First-principles data

[r2SCAN meta-GGA] rhombohedral Ba2BiO6Sb, -1% isotropic strain within the (0001) plane: mean atomic volume = 15.6 Å3/atom; vs lab value: unstrained Ba2BiO6Sb (R-3): volume = 15.66 Å³/atom (diffraction)
[DFT (PBEsol)] Zr3W3C5 (Cm), -2% biaxial strain in the (001) plane: mean atomic volume = 11.9 Å3/atom
[r2SCAN meta-GGA] Ta4C3P (R-3m): mean atomic volume = 12.3 Å3/atom
[r2SCAN meta-GGA] AuGaSr (Pnma): mean atomic volume = 23.6 Å3/atom
[r2SCAN meta-GGA] CLu2S (R-3m): mean atomic volume = 17.4 Å3/atom
[PET-OMat-S (machine-learned potential)] Cu7Sn3 (C2/m), under uniaxial strain of -1.5% in the [001] direction: mean atomic volume = 15.3 Å3/atom
[PET-MAD-S 1.6 (machine-learned potential)] C2N3Ta2W3 (Amm2), -4.5% isotropic strain within the (010) plane: mean atomic volume = 9.9 Å3/atom
[r2SCAN meta-GGA] MgSe4V2 (C2/m): mean atomic volume = 19.2 Å3/atom
[HISS] NbP2Si2Ta (Pm) (remark: doubtful: the cell's symmetry or starting geometry may have kept it from a lower structure): mean atomic volume = 16.2 Å3/atom
[HSE06+D3] C6H8B2O4 (P-1), +2.4% isotropic strain within the (010) plane: mean atomic volume = 9.1 Å3/atom; vs lab value: unstrained C6H8B2O4 (P-1): volume = 9.30 Å³/atom (293 K, diffraction)
[WC] In2STe2 (Imm2): mean atomic volume = 31.6 Å3/atom
[PET-OMAD-S (machine-learned potential)] AlAs2Ga3P2 (R3m): mean atomic volume = 21.4 Å3/atom
[r2SCAN meta-GGA] AuEu (Cmcm), +1.6% isotropic strain within the (001) plane: mean atomic volume = 27.4 Å3/atom
[MS0] Y2Se3 (diyttrium triselenide) (P-3m1): mean atomic volume = 27.1 Å3/atom
[DFT (PBEsol)] W2Co3Ag3 (Amm2): mean atomic volume = 14.0 Å3/atom
[SevenNet-l3i5 (machine-learned potential)] Rh3V (P6_3/mmc): mean atomic volume = 13.9 Å3/atom; vs lab value: Rh3V (Pm-3m): volume = 13.55 Å³/atom (diffraction)
[PET-OMat-S (machine-learned potential)] Cs2NaFeI6 (P-3m1): mean atomic volume = 45.2 Å3/atom
[r2SCAN meta-GGA] pyrochlore Mo2O7Y2, under uniaxial strain of -0.8% in the [001] direction: mean atomic volume = 12.3 Å3/atom; vs lab value: unstrained Mo2O7Y2 (Fd-3m): volume = 12.17 Å³/atom (diffraction)
[SOGGA] V4Ni (Fmmm): mean atomic volume = 12.3 Å3/atom
[rVV10] HgSeSnTe (P4/mmm): mean atomic volume = 29.2 Å3/atom
[DFT (PBEsol)] Sc2Pb3Ge (Pm) (remark: doubtful: it relaxed to a cell whose proportions differ from the given one's by over 8%): mean atomic volume = 23.3 Å3/atom
[HSEsol] LuOPV (Pmma), -1% isotropic strain within the (100) plane: mean atomic volume = 16.4 Å3/atom
[PET-OMat-S (machine-learned potential)] Ba5Si (P4/mmm): mean atomic volume = 52.6 Å3/atom
[HISS] CGeLaSiW2 (P4mm): mean atomic volume = 16.4 Å3/atom